## rhombohedral GaTi2C (space group R3m)
hybrid DFT (HSE06) results
V/N: 13.5 Å³/atom

## V5Pb (space group Cmmm)
PET-OMat-S (machine-learned potential) results
V/N: 15.1 Å³/atom

## tetragonal ordered Cs1.5Rb0.5N3Cl (space group P4)
DFT-PBEsol results
V/N: 24.5 Å³/atom

## Mo2RuAl (space group P4mm)
r2SCAN+D3(BJ)-ATM results
V/N: 14.6 Å³/atom

## beta-Si3N4
r2SCAN+rVV10 results
V/N: 10.4 Å³/atom
measured: volume 10.42 Å³/atom (diffraction)

## hexagonal PtTiSi (space group P6_3mc)
DFT-PBEsol results
V/N: 15.0 Å³/atom

## tetragonal Ir2GdSi2 (space group I4/mmm), (001)-plane biaxial strain: -1%
DFT-PBEsol results
V/N: 16.1 Å³/atom

## Au2In (space group I4/mmm)
DFT-PBEsol results
V/N: 18.7 Å³/atom

## cubic ZnSr4 (space group Pm-3m)
MS2 results
V/N: 49.5 Å³/atom

## monoclinic HgAg2GeS3Te (space group Cm), (001)-plane biaxial strain: +1.5%
DFT-PBEsol results
V/N: 24.4 Å³/atom

## monoclinic Mo5Ta (space group P2/m), +2% uniaxial strain parallel to [100]
DFT-PBEsol results
remark: doubtful: it relaxed to a cell whose proportions differ from the given one's by over 8%
V/N: 15.8 Å³/atom

## tetragonal GaY2 (space group I4/mcm)
MACE-MPA-0 (machine-learned potential) results
V/N: 26.9 Å³/atom

## Rb2K3AgO2Te (space group Pmm2), +2% biaxial strain in the (100) plane
MACE-MPA-0 (machine-learned potential) results
V/N: 33.4 Å³/atom

## orthorhombic Ga2LaSr (space group Amm2)
WC results
V/N: 28.2 Å³/atom

## CsScS2 (space group P-3m1)
PET-OMat-S+D3(BJ) (machine-learned potential) results
V/N: 25.4 Å³/atom

## Na2LiAg3C6 (space group R32)
hybrid DFT (HSE06) results
V/N: 20.5 Å³/atom

## monoclinic Al6AgCuNi4 (space group C2/m)
MACE-MPA-0 (machine-learned potential) results
V/N: 12.9 Å³/atom

## monoclinic SO3 (space group P2_1/c), (001)-plane biaxial strain: +0.75%
r2SCAN+rVV10 results
V/N: 12.8 Å³/atom
measured: unstrained SO3 (P21/c): volume 13.78 Å³/atom (diffraction)

## trigonal ordered In0.25Ga0.75Se0.875S0.125 (space group P3m1), (0001)-plane biaxial strain: -0.5%
PET-MAD-S 1.6+D3(BJ) (machine-learned potential) results
V/N: 25.0 Å³/atom

## rhombohedral ordered Ge0.4Si0.6 (space group R3m)
PET-OMat-S (machine-learned potential) results
V/N: 21.6 Å³/atom

## A15 V3Ga (space group Pm-3n)
DFT-PBEsol results
V/N: 13.2 Å³/atom

## cubic AgCs3Br4 (space group Pm-3m)
PET-OMAD-S (machine-learned potential) results
V/N: 41.0 Å³/atom

## Y3InN (space group Pm-3m), +1.5% biaxial strain in the (001) plane
r2SCAN+SOC results
V/N: 22.8 Å³/atom

## LaSc2NO2 (space group P-3m1)
DFT (LDA) results
V/N: 12.3 Å³/atom

## CaNiLiGa (space group R3m)
hybrid DFT (HSE06) results
V/N: 18.9 Å³/atom

## rhombohedral Er2SbSe (space group R-3m)
DFT (r2SCAN) results
V/N: 27.9 Å³/atom

## CuPtF6 (space group R-3), +2% uniaxial strain along [0001]
SevenNet-0 (machine-learned potential) results
V/N: 13.0 Å³/atom
measured: unstrained CuPtF6 (P-1): volume 12.28 Å³/atom (diffraction)

## rhombohedral La2Ge2Se (space group R-3m)
GAM results
V/N: 27.1 Å³/atom

## monoclinic C2CuN2S2 (space group P2_1/c)
HSE06+D3(BJ) results
V/N: 17.4 Å³/atom
measured: C2CuN2S2 (P-1): volume 17.25 Å³/atom (300 K, diffraction)

## BeZn2Te3 (space group P3m1), at 1 GPa
HSEsol results
V/N: 25.5 Å³/atom

## triclinic HgAg2Br2I2 (space group P1)
PET-OMat-S (machine-learned potential) results
V/N: 37.2 Å³/atom

## cubic FeCrV2 (space group Fm-3m)
hybrid DFT (HSE06) results
V/N: 11.6 Å³/atom